DFT results

| Compound | Symmetry | Case | Theory | Calculated electronic band gap [eV] | expt. |
|---|---|---|---|---|---|
| Zn₂Cd₂S₃Se | R3m, rhombohedral | - | DFT-PBEsol | 0.45 | - |
| Al₃GaN₄ | P4̄3m, cubic | at 4 GPa | DFT-r2SCAN | 4.08 | Al0.75Ga0.25N (alloy, wurtzite, P63mc): band gap 5.25 eV (film, 300 K, deep-UV photoluminescence) |
| cubic perovskite GaBiO₃ | - | - | optB88-vdW | 1.17 | - |
| MoWS₄ | P6̄m2, hexagonal | +2% biaxial strain in the (0001) plane, other dimensions held | DFT (LDA) | 0.59 | unstrained MoWS4 (alloy, P63/mmc): band gap 1.4 eV (photoluminescence at ambient conditions) |
| GeZrO₄ | Cmmm, orthorhombic | +2% uniaxial strain along [010], other dimensions held | PBE0@PBE | 3.96 | - |
| Au₄NCl | I4̄m2, tetragonal | at 16 GPa | DFT-PBEsol | 0.00 | - |
| BiSbAs₂O₁₀ | P1̄, triclinic | - | HSE06@PBE | 2.43 | - |
| ZnCuSc | Cmcm, orthorhombic | - | AM05 | 0.00 | - |
| GaInS₂ | - | nanosheet | HSEsol | 3.02 | - |
| AlCuGd | P6₃mc, hexagonal | on the lattice of GdCuSn | DFT-PBE | 0.00 | - |
| GaInN₂ | P3m1, trigonal | -1% uniaxial strain along [11-20] | HSE06@PBE | 1.33 | In0.5Ga0.5N (alloy, wurtzite, P63mc): band gap 1.75 eV (film, 295 K, optical absorption) |
| In₂Sc₂YN₅ | Imm2, orthorhombic | - | DFT-HSE06 | 2.04 | - |
| CuAu-ordered GaAlN2 | P-4m2 | +4.5% shear strain between [110] and [001] | WC | 2.66 | - |
| Zn₄PbS₅ | R3m, rhombohedral | - | DFT-HSE06 | 1.44 | - |
| SnIn₂MgO₆ | P6̄m2, hexagonal | - | DFT-r2SCAN | 0.19 | - |
| SnCdS₃ | R3m, rhombohedral | -3% uniaxial strain along [1-100] | PBE+D3(BJ) | 0.00 | - |
| Ge₃Si | P3̄m1, trigonal | +1.6% uniaxial strain along [0001] | DFT-HSE06 | 0.72 | - |
| Ga₆In₂TeSe₇ | P3m1, trigonal | +1.8% shear strain between [1-100] and [0001] | HSE06@PBE | 1.01 | - |
| Co₂Cu₂PAs | P4mm, tetragonal | - | DFT-PBEsol | 0.00 | - |
| Te₃MoO₁₂ | R3̄, rhombohedral | - | WC | 1.58 | - |
| zinc-blende GaN | F-43m | -1.2% biaxial strain in the (001) plane | PBE+D3(BJ)-ATM | 1.69 | unstrained GaN (cubic, F-43m): band gap 3.23 eV (300 K) |
| bismuth tellurochloride | P6₃mc, hexagonal | +4.5% biaxial strain in the (0001) plane | GW (G0W0@PBE) | 1.30 | BiTeCl (P63mc): band gap 0.77 eV (an absorption edge that doping may raise slightly, at 5 K, by infrared transmission, on thin flakes) |
| GaScO₃ | R32, rhombohedral | +1.2% biaxial strain in the (0001) plane | DFT-r2SCAN | 4.36 | - |
| NbMoTiVSi4 | Pmm2 | +2.4% biaxial strain in the (010) plane | PBEsol+SOC | 0.00 | - |